Relaxed structures from a DFT study of Fe on Zn's site in ZnSe (F-43m)

They can include metastable forms and reference structures, such as a clean host or a free molecule. Learned potentials proposed many of the starting structures, and made any amorphous part.

A periodic cell (FeSe27Zn26, charge -1, net moment 3 μB), relaxed in HSE06:
54
Lattice="-8.4998 0 8.4998 0 8.4998 8.4998 -8.4998 8.4998 0" pbc="T T T"
Se -7.082 7.081 4.243
Se -9.921 9.916 4.242
Se -4.248 4.247 4.251
Zn -5.671 5.678 5.669
Zn -8.501 8.507 5.653
Zn -11.328 11.335 5.672
Se -7.078 4.243 7.082
Se -9.917 7.08 7.082
Se -4.243 7.078 7.083
Se -12.758 9.916 7.079
Se -7.079 9.916 7.082
Se -9.916 12.757 7.084
Zn -8.5 5.66 8.5
Zn -11.347 8.506 8.498
Zn -5.652 8.507 8.501
Zn -14.188 11.317 8.531
Zn -8.5 11.349 8.499
Zn -11.315 14.189 8.532
Fe -8.5 16.996 8.501
Se -9.918 4.243 9.921
Se -12.756 7.08 9.918
Se -7.079 7.08 9.919
Se -15.587 9.909 9.913
Se -9.918 9.914 9.92
Se -4.243 9.917 9.924
Se -12.753 12.747 9.91
Se -7.081 12.756 9.916
Se -9.906 15.581 9.912
Zn -11.329 5.678 11.329
Zn -14.184 8.537 11.316
Zn -8.498 8.506 11.346
Zn -16.97 11.317 11.311
Zn -11.341 11.346 11.34
Zn -5.672 11.336 11.329
Zn -14.159 14.166 11.34
Zn -8.53 14.186 11.318
Zn -11.311 16.97 11.31
Se -15.589 12.745 12.747
Se -12.748 15.592 12.749
Se -9.916 7.08 12.758
Se -12.747 9.911 12.752
Se -7.076 9.914 12.759
Se -9.912 12.744 12.756
Zn -11.314 8.536 14.186
Zn -14.158 11.346 14.158
Zn -8.528 11.318 14.187
Zn -16.967 14.189 14.183
Zn -11.341 14.166 14.159
Zn -14.188 16.968 14.189
Se -9.91 9.912 15.587
Se -12.743 12.743 15.59
Se -15.59 15.582 15.592
Zn -11.311 11.316 16.97
Zn -14.181 14.187 16.966

A periodic cell (FeSe27Zn26, charge +2), relaxed in HSE06:
54
Lattice="-8.4998 0 8.4998 0 8.4998 8.4998 -8.4998 8.4998 0" pbc="T T T"
Zn -2.853 2.849 0.069
Zn -5.636 5.637 0.058
Zn -5.664 2.846 2.837
Zn -2.845 5.666 2.841
Zn -5.653 8.451 2.847
Zn -2.872 0.071 2.867
Zn -0.07 2.852 2.851
Zn -8.445 5.638 2.862
Se -4.25 4.243 4.249
Se -7.089 7.084 4.256
Se -9.909 9.9 4.266
Zn -5.632 0.071 5.628
Zn -8.433 2.849 5.647
Zn -0.061 5.64 5.635
Zn -2.839 2.844 5.66
Zn -11.319 5.664 5.68
Zn -5.66 5.666 5.653
Zn -2.847 8.449 5.654
Zn -8.498 8.495 5.692
Zn -5.675 11.313 5.674
Se -7.09 4.259 7.086
Se -9.917 7.073 7.081
Se -4.262 7.084 7.086
Se -12.732 9.899 7.09
Se -7.086 9.908 7.085
Se -9.909 12.733 7.09
Zn -5.649 2.852 8.427
Zn -2.866 5.64 8.436
Zn -8.501 5.691 8.499
Zn -11.306 8.494 8.501
Zn -5.696 8.495 8.496
Zn -8.501 11.308 8.499
Fe -8.496 16.928 8.502
Se -15.712 9.789 9.784
Se -9.837 15.671 9.832
Se -9.912 4.257 9.911
Se -12.741 7.085 9.912
Se -7.083 7.074 9.917
Se -9.915 9.908 9.915
Se -4.27 9.901 9.909
Se -12.752 12.731 9.915
Se -7.092 12.733 9.909
Zn -5.683 5.665 11.317
Zn -8.503 8.495 11.305
Zn -11.325 11.313 11.325
Se -9.914 7.084 12.74
Se -7.091 9.901 12.731
Se -15.583 12.731 12.749
Se -12.747 9.908 12.751
Se -9.917 12.729 12.754
Se -12.75 15.564 12.75
Se -12.746 12.729 15.582
Se -9.783 9.783 15.721
Se -15.662 15.67 15.666

A periodic cell (FeSe27Zn26, charge +2, net moment 4 μB), relaxed in HSE06 with forces of up to 0.15 eV/Å left:
54
Lattice="-8.4998 0 8.4998 0 8.4998 8.4998 -8.4998 8.4998 0" pbc="T T T"
Zn -2.855 2.862 0.038
Zn -5.64 5.651 0.031
Zn -5.665 2.848 2.837
Zn -2.84 5.673 2.841
Zn -2.861 0.05 2.862
Zn -0.037 2.863 2.856
Zn -8.47 5.65 2.86
Zn -5.643 8.484 2.856
Se -4.248 4.241 4.251
Se -7.083 7.08 4.258
Se -9.912 9.91 4.262
Zn -5.638 0.05 5.638
Zn -8.463 2.863 5.644
Zn -0.032 5.651 5.641
Zn -2.855 8.482 5.645
Zn -2.834 2.846 5.664
Zn -11.328 5.682 5.672
Zn -5.66 5.673 5.659
Zn -8.5 8.508 5.679
Zn -5.673 11.341 5.673
Se -7.081 4.255 7.083
Se -9.914 7.075 7.086
Se -4.259 7.08 7.084
Se -12.737 9.91 7.086
Se -7.084 9.91 7.085
Se -9.914 12.737 7.085
Zn -5.643 2.863 8.461
Zn -8.499 5.683 8.5
Zn -2.859 5.652 8.466
Zn -11.321 8.508 8.5
Zn -5.679 8.509 8.5
Zn -8.5 11.336 8.5
Fe -8.497 16.977 8.502
Se -9.916 4.255 9.918
Se -12.74 7.079 9.917
Se -7.084 7.075 9.916
Se -15.598 9.896 9.9
Se -9.914 9.91 9.915
Se -4.261 9.91 9.915
Se -12.752 12.741 9.921
Se -7.084 12.737 9.916
Se -9.915 15.583 9.916
Zn -5.672 5.681 11.327
Zn -8.499 8.509 11.32
Zn -11.327 11.34 11.325
Se -9.914 7.08 12.742
Se -7.085 9.909 12.739
Se -15.577 12.741 12.747
Se -12.748 9.921 12.752
Se -9.922 12.739 12.755
Se -12.749 15.572 12.75
Se -9.897 9.893 15.603
Se -12.744 12.74 15.579
Se -15.582 15.583 15.585

A periodic cell (FeSe27Zn26, charge +1, net moment 5 μB), relaxed in DD-RSH-CAM:
54
Lattice="-8.4998 0 8.4998 0 8.4998 8.4998 -8.4998 8.4998 0" pbc="T T T"
Zn -2.852 2.859 0.036
Zn -5.643 5.649 0.031
Zn -5.666 2.846 2.836
Zn -2.84 5.669 2.84
Zn -2.854 0.045 2.854
Zn -0.035 2.861 2.853
Zn -8.471 5.649 2.858
Zn -5.647 8.482 2.853
Se -4.249 4.244 4.251
Se -7.082 7.084 4.256
Se -9.911 9.911 4.261
Zn -5.645 0.045 5.645
Zn -8.465 2.86 5.646
Zn -0.031 5.65 5.642
Zn -2.852 8.481 5.648
Zn -2.835 2.845 5.664
Zn -11.328 5.679 5.672
Zn -5.661 5.67 5.659
Zn -8.498 8.502 5.679
Zn -5.672 11.332 5.673
Se -7.084 4.257 7.085
Se -9.916 7.082 7.085
Se -4.256 7.083 7.084
Se -12.738 9.912 7.087
Se -7.082 9.912 7.084
Se -9.91 12.74 7.088
Zn -5.646 2.861 8.462
Zn -8.5 5.686 8.499
Zn -2.857 5.65 8.466
Zn -11.322 8.503 8.502
Zn -5.679 8.503 8.498
Zn -8.499 11.324 8.5
Fe -8.497 16.982 8.502
Se -9.913 4.258 9.916
Se -12.742 7.083 9.918
Se -7.083 7.081 9.917
Se -15.604 9.897 9.893
Se -9.916 9.913 9.917
Se -4.259 9.912 9.915
Se -12.752 12.744 9.922
Se -7.087 12.742 9.914
Se -9.911 15.586 9.911
Zn -5.672 5.68 11.326
Zn -8.502 8.504 11.32
Zn -11.327 11.332 11.326
Se -9.915 7.084 12.744
Se -7.086 9.912 12.741
Se -15.575 12.744 12.747
Se -12.747 9.923 12.752
Se -9.923 12.743 12.755
Se -12.749 15.579 12.75
Se -9.888 9.892 15.612
Se -12.744 12.743 15.578
Se -15.587 15.586 15.589

A periodic cell (FeSe27Zn26, net moment 4 μB), relaxed in DD-RSH-CAM with forces of up to 0.15 eV/Å left:
54
Lattice="-8.4998 0 8.4998 0 8.4998 8.4998 -8.4998 8.4998 0" pbc="T T T"
Zn -2.847 0.009 2.843
Zn -5.67 2.841 2.835
Zn -8.503 5.665 2.839
Se -7.085 7.081 4.246
Se -9.913 9.917 4.247
Se -4.248 4.251 4.251
Zn -5.655 0.011 5.657
Zn -8.502 2.841 5.666
Zn -2.829 2.839 5.665
Zn -11.33 5.671 5.668
Zn -5.671 5.671 5.664
Zn -8.498 8.506 5.665
Se -7.085 4.248 7.083
Se -9.913 7.084 7.083
Se -4.252 7.08 7.079
Se -12.745 9.919 7.084
Se -7.083 9.916 7.086
Se -9.915 12.752 7.083
Zn -11.339 2.845 8.5
Zn -5.662 2.845 8.497
Zn -14.149 5.656 8.505
Zn -8.5 5.671 8.5
Zn -2.85 5.659 8.496
Zn -11.333 8.504 8.5
Zn -5.665 8.504 8.499
Zn -8.501 11.34 8.5
Fe -8.495 16.981 8.501
Se -9.913 4.246 9.919
Se -12.746 7.082 9.922
Se -7.084 7.084 9.917
Se -15.55 9.936 9.938
Se -9.915 9.917 9.916
Se -4.253 9.92 9.917
Se -12.751 12.744 9.92
Se -7.085 12.751 9.919
Se -9.958 15.553 9.943
Zn -8.496 2.842 11.335
Zn -11.329 5.67 11.334
Zn -5.669 5.672 11.331
Zn -14.157 8.506 11.342
Zn -8.502 8.505 11.335
Zn -11.331 11.338 11.333
Se -9.915 7.081 12.755
Se -12.747 9.919 12.751
Se -7.086 9.918 12.752
Se -15.58 12.748 12.75
Se -9.915 12.746 12.752
Se -12.75 15.576 12.753
Zn -8.498 5.665 14.16
Zn -11.341 8.507 14.16
Zn -14.168 11.337 14.166
Se -9.945 9.934 15.567
Se -12.747 12.745 15.578
Se -15.536 15.55 15.556

A periodic cell (FeSe27Zn26, charge -1, net moment 3 μB), relaxed in DD-RSH-CAM:
54
Lattice="-8.4998 0 8.4998 0 8.4998 8.4998 -8.4998 8.4998 0" pbc="T T T"
Se -7.081 7.08 4.244
Se -9.922 9.918 4.244
Se -4.248 4.248 4.251
Zn -5.67 5.676 5.669
Zn -8.501 8.507 5.653
Zn -11.329 11.335 5.671
Se -7.077 4.245 7.081
Se -9.917 7.081 7.082
Se -4.244 7.078 7.082
Se -12.756 9.918 7.078
Se -7.079 9.916 7.082
Se -9.917 12.756 7.082
Zn -8.5 5.659 8.5
Zn -11.347 8.506 8.498
Zn -5.652 8.506 8.501
Zn -14.185 11.319 8.528
Zn -8.5 11.349 8.5
Zn -11.319 14.185 8.53
Fe -8.5 16.995 8.501
Se -9.919 4.245 9.921
Se -12.755 7.08 9.919
Se -7.08 7.081 9.918
Se -15.575 9.922 9.925
Se -9.917 9.914 9.919
Se -4.244 9.919 9.925
Se -12.752 12.747 9.911
Se -7.08 12.755 9.917
Se -9.921 15.568 9.926
Zn -11.33 5.677 11.33
Zn -14.181 8.535 11.318
Zn -8.498 8.505 11.347
Zn -16.972 11.32 11.315
Zn -11.34 11.345 11.339
Zn -5.671 11.336 11.33
Zn -14.16 14.165 11.34
Zn -8.528 14.182 11.321
Zn -11.314 16.973 11.314
Se -15.588 12.746 12.747
Se -12.748 15.592 12.749
Se -9.918 7.079 12.756
Se -12.747 9.911 12.751
Se -7.075 9.916 12.758
Se -9.912 12.745 12.755
Zn -11.317 8.533 14.183
Zn -14.159 11.344 14.159
Zn -8.526 11.321 14.184
Zn -16.97 14.185 14.18
Zn -11.34 14.165 14.16
Zn -14.185 16.971 14.185
Se -9.922 9.924 15.575
Se -12.744 12.743 15.589
Se -15.576 15.57 15.578
Zn -11.314 11.318 16.973
Zn -14.178 14.184 16.969

A periodic cell (FeSe27Zn26, charge +2), relaxed in DD-RSH-CAM:
54
Lattice="-8.4998 0 8.4998 0 8.4998 8.4998 -8.4998 8.4998 0" pbc="T T T"
Zn -2.838 2.834 0.005
Zn -0.014 2.821 2.807
Zn -5.68 2.856 2.83
Zn -2.843 5.673 2.829
Zn -5.675 8.51 2.834
Zn -2.863 0.039 2.858
Zn -8.497 5.662 2.869
Se -4.251 4.236 4.249
Se -7.078 7.075 4.256
Se -9.911 9.902 4.255
Zn -5.639 0.04 5.637
Zn -8.489 2.818 5.693
Zn -2.823 2.855 5.665
Zn -11.327 5.665 5.673
Zn -5.66 5.673 5.666
Zn -8.501 8.5 5.677
Zn -5.676 11.331 5.66
Se -7.079 4.237 7.088
Se -9.918 7.066 7.084
Se -4.252 7.077 7.085
Se -12.733 9.91 7.078
Se -7.086 9.906 7.084
Se -9.907 12.752 7.085
Zn -5.662 2.837 8.49
Zn -14.154 5.666 8.503
Zn -8.501 5.671 8.499
Zn -2.849 5.667 8.492
Zn -11.329 8.503 8.5
Zn -5.674 8.504 8.497
Zn -8.501 11.338 8.499
Fe -8.495 16.89 8.503
Se -9.923 4.237 9.91
Se -12.75 7.077 9.912
Se -7.084 7.066 9.916
Se -15.601 9.869 9.865
Se -9.916 9.906 9.914
Se -4.269 9.91 9.919
Se -12.748 12.728 9.923
Se -7.095 12.753 9.913
Se -9.946 15.563 9.951
Zn -5.675 5.667 11.325
Zn -8.501 8.501 11.32
Zn -11.325 11.332 11.339
Se -9.924 7.075 12.74
Se -7.09 9.903 12.743
Se -15.591 12.715 12.726
Se -12.749 15.557 12.749
Se -12.748 9.901 12.751
Se -9.908 12.713 12.774
Zn -8.508 5.663 14.129
Zn -11.323 8.51 14.168
Se -15.552 15.563 15.545
Se -9.893 9.863 15.638
Se -12.751 12.727 15.575

A periodic cell (FeSe27Zn26, charge +2, net moment 4 μB), relaxed in DD-RSH-CAM:
54
Lattice="-8.4998 0 8.4998 0 8.4998 8.4998 -8.4998 8.4998 0" pbc="T T T"
Zn -2.853 2.858 0.031
Zn -5.644 5.654 0.028
Zn -5.665 2.844 2.835
Zn -2.858 0.04 2.858
Zn -0.031 2.858 2.854
Zn -8.473 5.654 2.856
Zn -5.649 8.488 2.851
Se -4.248 4.244 4.251
Se -7.083 7.081 4.255
Se -9.912 9.909 4.258
Zn -5.641 0.04 5.641
Zn -8.47 2.858 5.647
Zn -0.028 5.654 5.644
Zn -2.833 2.844 5.666
Zn -11.329 5.68 5.671
Zn -5.664 5.673 5.664
Zn -8.501 8.509 5.677
Zn -2.85 8.488 5.65
Zn -5.673 11.34 5.673
Se -7.085 4.249 7.085
Se -9.915 7.075 7.085
Se -4.254 7.082 7.084
Se -12.741 9.909 7.086
Se -7.084 9.909 7.085
Se -9.912 12.742 7.086
Zn -5.646 2.858 8.468
Zn -8.499 5.682 8.5
Zn -2.856 5.654 8.471
Zn -11.323 8.509 8.499
Zn -5.676 8.509 8.501
Zn -8.5 11.338 8.5
Fe -8.497 16.979 8.503
Se -9.914 4.249 9.915
Se -12.744 7.081 9.917
Se -7.083 7.075 9.916
Se -15.599 9.898 9.898
Se -9.914 9.909 9.915
Se -4.256 9.91 9.914
Se -12.75 12.742 9.92
Se -7.085 12.741 9.915
Se -9.91 15.588 9.91
Zn -11.335 5.673 11.336
Zn -5.67 5.68 11.329
Zn -8.498 8.509 11.323
Zn -11.327 11.34 11.326
Se -9.915 7.082 12.746
Se -7.085 9.91 12.743
Se -15.578 12.742 12.749
Se -12.749 9.915 12.75
Se -9.919 12.742 12.751
Se -12.749 15.573 12.75
Se -9.896 9.895 15.605
Se -12.748 12.742 15.581
Se -15.588 15.588 15.59
